{"compound": "Cu7Zn", "space_group": "P2/m", "system": "+0.8% biaxial strain in the (001) plane", "method": "SevenNet-0 (machine-learned potential)", "strain-induced change in total energy [meV/atom]": 0.924, "half-trace of the in-plane stress tensor (compression negative) [GPa]": 1.493}
{"compound": "zincblende GaAs", "method": "PBEsol", "atomic volume [Å³ per atom]": 23.0, "experimental value": "volume = 22.59 Å³/atom (diffraction)"}
{"compound": "Al2AsSb", "space_group": "R3m", "system": "+3.6% shear strain between [0001] and [1-100]", "method": "PBEsol+D3(BJ)", "strain-induced change in total energy [meV/atom]": 2.957, "τ [GPa]": 1.021}
{"compound": "CuPbO2", "space_group": "P4mm", "method": "rev-vdW-DF2", "density [g/cc]": 8.440, "mean nearest-neighbor separation [Å]": 2.077, "cell parameter a [Å]": 3.906, "unit-cell parameter c [Å]": 3.904, "avg. NN distance at the Cu site (4 neighbors) [Å]": 1.966}